DFT results

Hf3Ge3N8 [R-3m], +3% biaxial strain in the (11-20) plane, other dimensions held; DFT (r2SCAN) (remark: without LO-TO splitting); highest-frequency Γ mode without LO–TO splitting 808 cm-1
CaNb₂O₆ [C2/m], +0.5% biaxial strain in the (001) plane; DFT (PBEsol); cell volume per atom 13.7 Å3/atom [measured: unstrained CaNb2O6 (Pbcn): volume = 12.41 Å³/atom (diffraction)]
ordered GaP₀.₅As₀.₂₅Sb₀.₂₅ [Pmm2]; PET-MAD-S 1.6 (machine-learned potential); Debye temperature from elastic constants 337.7 K
LaYO4 [P1]; DFT-LDA; calculated direct band gap 2.632 eV
Fe₃MgSn₂ [P6/mmm]; hybrid DFT (HSE06) (remark: doubtful); lowest ω_opt(Γ) (< 0 if imaginary) -61.78 cm-1
Ir₃Li [P4/mmm], on the lattice of Ir3Zn; DFT (r2SCAN); ρλ product along [001] 9.442 10⁻¹⁶ Ω m²
A15 Nb₃Sn; HSE12; calculated E_gap 0.00 eV [measured: band gap = 0 eV (A15, a metal, no gap)]
AgAu₅Ga₂ [I4/mmm]; PET-MAD-S 1.6 (machine-learned potential) (remark: doubtful: it relaxed to a cell whose proportions differ from the given one's by over 8%; without LO-TO splitting); highest-frequency Γ mode without LO–TO splitting 169 cm-1
C49 HfSi₂ [Cmcm], at 4 GPa; hybrid DFT (HSE06); mean density of states in a window of roughly ±0.2 eV centred on EF 0.223 states/eV per atom
ScSe [F4̄3m]; hybrid DFT (HSE06); calculated E_gap 0.00 eV
lonsdaleite Si, +1% biaxial strain in the (11-20) plane; SCC-DFTB (tight binding); lowest ω_opt(Γ) (< 0 if imaginary) 127.2 cm-1
ordered In₀.₄Sc₀.₄Al₀.₂N [R3m]; r2SCAN+rVV10; calculated direct band gap 1.981 eV
BiMgRb [P4/nmm]; DFT-LDA; calculated E_gap 0.25 eV
AgCoTe₄ [P2/m], at 1.5 GPa; BLYP; calculated E_gap 0.00 eV
Al₂SSe₂ [Imm2]; WC; calculated direct band gap 2.187 eV
CaIr₂Ti₂ [I4/mmm]; DFT (PBEsol) (remark: without LO-TO splitting); highest-frequency Γ mode without LO–TO splitting 300 cm-1
ordered In₀.₅Al₀.₅As₀.₂₅P₀.₇₅ [R3m]; PET-MAD-S 1.6 (machine-learned potential); E_f -0.50 eV/atom
LaNi₃Rh₂ [Cmmm]; hybrid DFT (HSE06); calculated E_gap 0.00 eV
Al₇AsP₆ [R3m]; DFT (r2SCAN); D_calc 2.555 g/cm3; average nearest-neighbor distance 2.376 Å; cell parameter a 3.894 Å; lattice parameter c 66.77 Å; mean Al-site bond distance (CN = 4) 2.385 Å
AgTe₂Y [P3̄m1]; DFT (PBEsol) (remark: doubtful); static relative permittivity 27.7
ordered Al₀.₂₅In₀.₇₅Te [I422]; hybrid DFT (HSE06) (remark: doubtful: the cell and its end members may not have kept one structure); alloy formation enthalpy from the I4/mcm parent compounds InTe and AlTe 96.76 meV/atom
ordered W₀.₇₅Mo₀.₂₅O₂ [Pmm2]; r2SCAN+D3(BJ); E_f -2.06 eV/atom
SbV₆Zn [Pm3̄]; r2SCAN+SOC; cell volume per atom 14.1 Å3/atom
AsLaRu₂Si [I4mm]; DFT (PBEsol); lowest ω_opt(Γ) (< 0 if imaginary) 118.6 cm-1
Cu₃PtTa₂ [R3̄m]; DFT (PBEsol); lowest ω_opt(Γ) (< 0 if imaginary) 73.34 cm-1
GeRh₂Zn [P4/mmm]; DFT (PBEsol); Debye temperature from elastic constants 326.2 K
TiSn [P6/mmm]; WC; mean density of states in a window of roughly ±0.2 eV centred on EF 1.119 states/eV per atom; spin polarisation of the electronic states near the Fermi level -11.97 %; largest atomic spin magnetic moment 0.109 Bohr magnetons
AlGeTe₃ [P3̄1m]; SCAN (remark: doubtful); effective mass of electrons 0.28 m0
CNb₂Si [P6₃/mmc]; PET-OMAD-S (machine-learned potential) (remark: without LO-TO splitting); highest-frequency Γ mode without LO–TO splitting 612 cm-1
Ga3AlAs2Sb2 [R3m]; DFT (r2SCAN); cell volume per atom 25.9 Å3/atom
Ni₂SiSr [R3̄m]; PBEsol+DMFT; maximum dynamically screened moment of a d shell in the paramagnetic state 0.054 Bohr magnetons; largest instantaneous d-electron local moment 0.938 Bohr magnetons; mass enhancement m*/m 1.199
Al₅TaTi₄ [P4/mmm]; DFT-LDA (remark: doubtful: it includes the strain energy of another functional's geometry); E_f -0.38 eV/atom